Computed values

| crystal | symmetry | system | functional | remark | volume [Å³ per atom] | measured |
|---|---|---|---|---|---|---|
| Mg2Ga | P-62c, #190 | under 4 GPa | PET-OMat-S (machine-learned potential) | - | 18.7 | Mg2Ga (P-62c) at ambient pressure: volume 20.15 Å³/atom (diffraction) |
| Ir2CoPdSi2 | P3m1, #156 | biaxially strained by -3% in the (0001) plane | HSEsol | doubtful | 12.8 | - |
| C10H6As4Te4 | Fmmm | - | rVV10 | - | 19.0 | - |
| LiTa3O8 | P21/c | - | r²SCAN | - | 11.4 | LiTa3O8 (C2/c): volume 11.41 Å³/atom (diffraction) |
| Y2Zr2Se7 | C2/m, #12 | - | MACE-MPA-0 (machine-learned potential) | - | 33.2 | - |
| TiPd2Ag4 | C2/m, #12 | under 10 GPa | r²SCAN | - | 15.3 | - |
| Fe4PdMn4 | I4/mmm, #139 | - | GGA-PBEsol | doubtful | 10.9 | - |
| Mn5SeTe4 | I-4m2 | spins ferromagnetic | r²SCAN | - | 31.0 | - |
| Hf6HgBi2 | P-62m, #189 | - | GGA-PBEsol | - | 22.1 | - |
| Nb4ZrC3 | P63/mmc | - | r²SCAN | - | 13.8 | - |
| HfPtS4 | P2/m, #10 | - | r2SCAN+rVV10 | - | 20.6 | - |
| ordered Zn0.5Hg0.5S0.5Se0.5 | P3m1, #156 | biaxially strained by -3% in the (10-10) plane | rVV10+U | - | 24.4 | - |
| MgHg6Te7 | R3m, #160 | - | PET-OMAD-S (machine-learned potential) | - | 34.5 | - |
| ordered MnPd2Si0.5Ge0.5 | Amm2, #38 | collinear AFM, moments changing sign from one (010) plane to the next | GGA-PBEsol | - | 14.4 | - |
| HI3 | P2_1/m, #11 | under 4.5 GPa | rev-vdW-DF2 | - | 27.9 | - |
| C6H16CoN10O8 | P-1, #2 | biaxially strained by +1.2% in the (001) plane | HSE06+D3 | - | 8.7 | unstrained C6H16CoN10O8 (P-1): volume 8.76 Å³/atom (193 K, diffraction) |
| LiAlO2 | P63/mmc | - | PET-MAD-S 1.6+D3(BJ) (machine-learned potential) | - | 9.6 | LiAlO2 (P41212): volume 10.43 Å³/atom (345 K, diffraction) |
| chalcopyrite AgGaSe2 | I-42d, #122 | under 4 GPa | HSE | - | 23.6 | AgGaSe2 (I-42d) at ambient pressure: volume 24.42 Å³/atom (diffraction) |
| Hf3CuCo2 | P-3m1, #164 | - | GGA-PBEsol | - | 15.6 | - |
| Pt2Ge3Si | Aem2 | - | PET-OMat-S (machine-learned potential) | - | 17.5 | - |
| Ti3MoSi4 | Pmmm, #47 | biaxially strained by -1.5% in the (001) plane | GGA-PBEsol | - | 13.9 | - |
| AuCl3 | P21/c | -0.5% uniaxial strain along [100] | HSE06+D3 | - | 28.4 | unstrained AuCl3 (P21/c): volume 26.81 Å³/atom (diffraction) |
| Pb5SnZnSe7 | R3m, #160 | +1% axial strain in the [0001] direction | GGA-PBEsol | - | 26.6 | - |
| CoAuCu4Sn6 | P-3m1, #164 | under 5 GPa | GGA-PBEsol | - | 17.7 | - |
| Mg2Ti4CN | P-3m1 | -2% uniaxial strain along [0001] | r²SCAN | - | 14.8 | - |
| FePd7 | Fm-3m, #225 | biaxially strained by +1.5% in the (110) plane | MEAM (force field) | - | 14.7 | - |
| Ca2SrAl2As4 | C2/m, #12 | - | PET-MAD-S 1.6 (machine-learned potential) | - | 24.9 | - |
| ordered Mg0.25Cd0.75Se | P-4m2, #115 | - | MACE-MPA-0 (machine-learned potential) | - | 29.5 | - |
| In6AlAs7 | R3m, #160 | - | PET-OMAD-S (machine-learned potential) | - | 27.5 | - |
| rocksalt BaS | Fm-3m, #225 | - | HSE | - | 32.9 | volume 32.58 Å³/atom (diffraction) |
| Ba2LaTaO6 | P2_1/c, #14 | biaxially strained by -1.2% in the (010) plane | HSE | - | 15.9 | - |
| CuAl2-type FeSn2 | - | - | PET-OMat-S (machine-learned potential) | - | 19.2 | volume 18.92 Å³/atom (295 K, diffraction) |